DFT results

Compound; Symmetry; System; Method; Remark; Result; expt.
triclinic C13H13IO4S; P-1; -; r2SCAN+rVV10; -; "average Bader volume of C 9.5 Å3; average Bader volume of H 6.5 Å3; average Bader volume of O 16.0 Å3; average Bader volume of S 16.8 Å3; average Bader volume of I 44.4 Å3"; -
monoclinic Cu2 Mn1 Se2 Sn1 Te2; C2; -; HSE06; -; "computed smallest direct band-gap energy Eg,dir 0.81 eV; computed energy gap including spin-orbit interaction 0.77 eV"; -
Eu2BiNbO6; C2/m; -; r²SCAN; -; net magnetization 1.40 μB per atom; -
Sc2Pt4GeSi; Amm2; -; r²SCAN; -; "absorptive part of the interband relative permittivity at 3 eV 17; absorptive part of the interband relative permittivity at 5 eV 9.4"; -
tetragonal Cu1 Ga1 Rh2; P4/mmm; -; r²SCAN; -; "absorptive part of the interband relative permittivity at 0.5 eV 68; absorptive part of the interband relative permittivity at 0.75 eV 44; absorptive part of the interband relative permittivity at 1 eV 30; absorptive part of the interband relative permittivity at 1.25 eV 21; absorptive part of the interband relative permittivity at 1.5 eV 19; absorptive part of the interband relative permittivity at 2 eV 19"; -
monoclinic C1 F2 La4 N1; P2/m; -; r²SCAN; -; "wavelength at the reflectance minimum 470 nm; reflectance R(λ_dip) 17 %"; -
hexagonal Mg1 Pd1 Sr1; P-62m; -; r²SCAN; -; "absorptive part of the interband relative permittivity at 0.5 eV 41; absorptive part of the interband relative permittivity at 0.75 eV 60; absorptive part of the interband relative permittivity at 1 eV 41; absorptive part of the interband relative permittivity at 1.25 eV 37; absorptive part of the interband relative permittivity at 1.5 eV 18; absorptive part of the interband relative permittivity at 2 eV 6.9"; -
hexagonal Fr1 I3 V1; P63/mmc; -; r2SCAN+U+rVV10; -; "average Bader volume of Fr 44.2 Å3; average Bader volume of V 13.1 Å3; average Bader volume of I 46.2 Å3"; -
Sc3RhAg2; Cmmm; -; r²SCAN; -; "minimum Sc–Rh interatomic distance 2.78 Å; minimum Sc–Ag interatomic distance 2.86 Å"; -
orthorhombic Mg1 O3 Te1; Pnma; -; r²SCAN; -; "G-modulus 37.5 GPa; Young's modulus 92.4 GPa; Poisson ratio (ν) 0.23; mass per unit volume 4.85 g/cm^3; bulk modulus under hydrostatic loading 54.0 GPa; AU 0.92"; -
rhombohedral C2 Hf1 Zr1; R-3m; -; r²SCAN; -; "450 nm reflectance 39 %; 550 nm reflectance 43 %; 633 nm reflectance 46 %; 650 nm reflectance 46 %"; -
rhombohedral Bi1 Na2 O6 Pu1; R3; -; r²SCAN; -; volume per atom 14.3 A^3/atom; -
Cs4Zr6BBr17; P-421m; -; r2SCAN+rVV10; -; "Cs 5p orbital occupancy per atom 6.0; mean energy of the filled cesium 5p states measured from the valence band edge -8.58 eV; Zr 4d orbital occupancy per atom 2.9; B 2p orbital occupancy per atom 2.6; mean energy of the filled boron 2p states measured from the valence band edge -1.97 eV; Br 4p orbital occupancy per atom 5.4"; -
orthorhombic Pd1 Sc2 Si1; Amm2; -; r²SCAN; -; g(EF) 0.47 per eV per atom; -
hexagonal Al1 Ce3 Fe1 S7; P63; -; r²SCAN; -; "S 3p orbital occupancy per atom 4.7; mean energy of the filled sulfur 3p states measured from the valence band edge -3.36 eV"; -
orthorhombic Nb3 Sc2 Si4; Pnma; -; r²SCAN; -; bulk modulus K 155 GPa; -
Sr3AuGa; C2/m; -; r²SCAN; -; "average Bader volume of Sr 29.8 Å3; average Bader volume of Au 47.4 Å3; average Bader volume of Ga 42.8 Å3"; -
monoclinic O11 Sr1 Ta2 V2; Cm; -; r²SCAN; -; "Ta 5d orbital occupancy per atom 2.3; mean energy of the filled tantalum 5d states measured from the valence band edge -3.73 eV; V 3d orbital occupancy per atom 2.9; mean energy of the filled vanadium 3d states measured from the valence band edge -3.07 eV; O 2p orbital occupancy per atom 4.9; mean energy of the filled oxygen 2p states measured from the valence band edge -2.17 eV"; -
hexagonal In1 N2 Sn1 Zr4; P-6m2; -; r²SCAN; -; computed electronic band gap 0.00 eV; -
Cs3Zn2CoF9; R-3m; -; r2SCAN+U; -; "mn* parallel to the (001) plane 14 m_0; electron effective mass along [001] 10 m_0"; -
cubic Cu6 Sc12 Sn1; Im-3; -; r²SCAN; -; "color coordinate L* 81; a* value -4; b* 10; CIELAB chroma C* 11"; -
orthorhombic Al6 Ga2 Pt1; Immm; -; r²SCAN; -; "gallium electric field gradient (Vzz) 2.05 ×10²¹ V/m²; Ga-site field-gradient asymmetry parameter 0.23; magnitude of e²qQ/h at the Ga site 8.48 MHz; highest ν_NQR(Ga) 4.27 MHz"; -
tetragonal Pd2 Pt1 Ru1; P4mm; -; r²SCAN; metallic, and in good metals electrons carry most of the heat; "bulk/shear modulus ratio 2.41; longitudinal speed of sound 5.03 km/s; transverse sound velocity 2.60 km/s; average elastic wave velocity vm 2.91 km/s; Debye temperature TD 354 K; κL,min 0.95 W/mK"; -
triclinic Al2 Ba1 O14 P4; P-1; -; r²SCAN; -; "electron DOS effective mass 0.66 m_0; electron effective density of states (Nc) at 300 K 1.3e+19 cm⁻³; energy distance from the lowest conduction band to the next 0.96 eV; effective hole mass 4.7 m_0; density-of-states mass md* for holes 7.4 m_0; effective density of states in the valence band at 300 K 5.1e+20 cm⁻³"; -
triclinic Cd1 I4 S8 Sb6; P-1; -; r2SCAN+rVV10; -; volume per atom 28.8 A^3/atom; volume = 28.40 Å³/atom (diffraction)
cubic Ag3 Mn1 Se4 Tl1; P-43m; -; r2SCAN+rVV10; -; ΔEf -0.24 eV atom⁻¹; -
orthorhombic Br1 Cl1 Eu1; Pnma; -; r2SCAN+rVV10; -; energy offset ΔE to the next same-spin valence band 0.00 eV; -
orthorhombic Au1 Nb5 Ti6; Immm; -; r²SCAN; -; magnitude of the spin contribution to the titanium magnetic moment in the presence of SOC 0.51 μB; -
SrIrPtGe2; P4/nmm; 193Ir Mössbauer spectrum; r²SCAN; -; chemical isomer shift of Ir relative to iridium metal -0.57 mm/s; -
triclinic Lu3 O7 Sb1; P-1; -; r²SCAN; -; volume per atom 12.7 A^3/atom; -
rhombohedral Ca1 Rh4 Sc3; R-3m; -; r²SCAN; metallic, and in good metals electrons carry most of the heat; "bulk/shear modulus ratio 2.37; longitudinal speed of sound 5.26 km/s; transverse sound velocity 2.73 km/s; average elastic wave velocity vm 3.06 km/s; Debye temperature TD 353 K; κL,min 0.90 W/mK"; -
double perovskite Ca2FeWO6; -; -; r2SCAN+U; -; volume per atom 11.8 A^3/atom; -